Q: What does r2SCAN+rVV10 give for Mg4ZnSe5 (Cmc21) (temperature: 300)?
A: The lattice thermal conductivity along c at 300 K by the Boltzmann equation in r2SCAN is 13.27 W/(m K).

Q: What does r2SCAN meta-GGA give for AgMg2GaSe4 (Pmn21) (temperature: 300)?
A: The lattice thermal conductivity along c at 300 K by the Boltzmann equation in r2SCAN is 2.13 W/(m K).

Q: What does r2SCAN meta-GGA give for stannite Cu2HgSiTe4 (I-42m) (temperature: 300)?
A: The lattice thermal conductivity along c at 300 K by the Boltzmann equation in r2SCAN is 2.12 W/(m K).

Q: What does r2SCAN meta-GGA give for MgHgTe2 (I-42d) (temperature: 300)?
A: The lattice thermal conductivity along c at 300 K by the Boltzmann equation in r2SCAN is 0.81 W/(m K) and the rise in the lattice thermal conductivity in r2SCAN at 300 K with one isotope of each element is 0.91 %.

Task: estimate the r2SCAN meta-GGA result for AlSiCN (Pca21) (temperature: 300).
Answer: lattice thermal conductivity along c at 300 K by the Boltzmann equation in r2SCAN 232.33 W/(m K) and rise in the lattice thermal conductivity in r2SCAN at 300 K with one isotope of each element 2.54 %

Q: What does r2SCAN+rVV10 give for MgZn4Te5 (I-4) (temperature: 300)?
A: The lattice thermal conductivity along c at 300 K by the Boltzmann equation in r2SCAN is 14.19 W/(m K).

Task: estimate the r2SCAN+rVV10 result for SiTe (Cmc21) (temperature: 300).
Answer: lattice thermal conductivity along c at 300 K by the Boltzmann equation in r2SCAN 13.91 W/(m K)

Task: estimate the r2SCAN+rVV10 result for Cd2SnGeP4 (I-4) (temperature: 300, grain: 1).
Answer: lattice thermal conductivity along c at 300 K by the Boltzmann equation in r2SCAN 12.45 W/(m K)

Task: estimate the r2SCAN meta-GGA result for LaYO3 (P3m1) (temperature: 300).
Answer: lattice thermal conductivity along c at 300 K by the Boltzmann equation in r2SCAN 4.58 W/(m K)

Q: What does r2SCAN+rVV10 give for CuInTe2 (I-42d) (temperature: 300)?
A: The lattice thermal conductivity along c at 300 K by the Boltzmann equation in r2SCAN is 8.01 W/(m K).
As measured, it has a thermal conductivity of 4.8 W/(m K) (300 K, less the electrons' part).

Q: What does r2SCAN meta-GGA give for Ag2MgSiSe4 (I-42m)?
A: The lattice thermal conductivity along c at 300 K by the Boltzmann equation in r2SCAN is 0.62 W/(m K).

Task: estimate the r2SCAN meta-GGA result for CuGeAsS (Pca21) (temperature: 300).
Answer: lattice thermal conductivity along c at 300 K by the Boltzmann equation in r2SCAN 9.23 W/(m K)

Q: What does r2SCAN meta-GGA give for MgHfO3 (R-3) (temperature: 300)?
A: The lattice thermal conductivity along c at 300 K by the Boltzmann equation in r2SCAN is 9.49 W/(m K).

Task: estimate the r2SCAN meta-GGA result for M'-type TbTaO4 (temperature: 300).
Answer: lattice thermal conductivity along c at 300 K by the Boltzmann equation in r2SCAN 8.23 W/(m K)

Task: estimate the r2SCAN+rVV10 result for Ge2Te3 (C2) (temperature: 300).
Answer: lattice thermal conductivity along c at 300 K by the Boltzmann equation in r2SCAN 0.34 W/(m K)

Task: estimate the r2SCAN meta-GGA result for Ca4TeSe3 (R3m) (temperature: 300).
Answer: lattice thermal conductivity along c at 300 K by the Boltzmann equation in r2SCAN 1.76 W/(m K)

Task: estimate the r2SCAN meta-GGA result for Ag2ZnSnTeS3 (P1) (temperature: 300).
Answer: lattice thermal conductivity along c at 300 K by the Boltzmann equation in r2SCAN 0.67 W/(m K)

Q: What does r2SCAN+rVV10 give for GaAlN2 (Pna21) (temperature: 300)?
A: The lattice thermal conductivity along c at 300 K by the Boltzmann equation in r2SCAN is 114.98 W/(m K).

Q: What does r2SCAN meta-GGA give for AgZnInTe3 (I-42d) (temperature: 300)?
A: The lattice thermal conductivity along c at 300 K by the Boltzmann equation in r2SCAN is 1.90 W/(m K).

Q: What does r2SCAN+rVV10 give for Mg2HgS3 (Cmc21) (temperature: 300)?
A: The lattice thermal conductivity along c at 300 K by the Boltzmann equation in r2SCAN is 2.88 W/(m K).

Task: estimate the r2SCAN meta-GGA result for AgZnGaTe3 (C2221) (temperature: 300).
Answer: lattice thermal conductivity along c at 300 K by the Boltzmann equation in r2SCAN 3.09 W/(m K)

Q: What does r2SCAN meta-GGA give for AgCdAlTe3 (I-42d) (temperature: 300)?
A: The lattice thermal conductivity along c at 300 K by the Boltzmann equation in r2SCAN is 1.63 W/(m K).

Q: What does r2SCAN meta-GGA give for Ti(CO3)2 (Pa-3) (temperature: 300)?
A: The lattice thermal conductivity along c at 300 K by the Boltzmann equation in r2SCAN is 1.35 W/(m K).

Q: What does r2SCAN meta-GGA give for BaSr4O5 (R-3m) (temperature: 300)?
A: The lattice thermal conductivity along c at 300 K by the Boltzmann equation in r2SCAN is 4.17 W/(m K).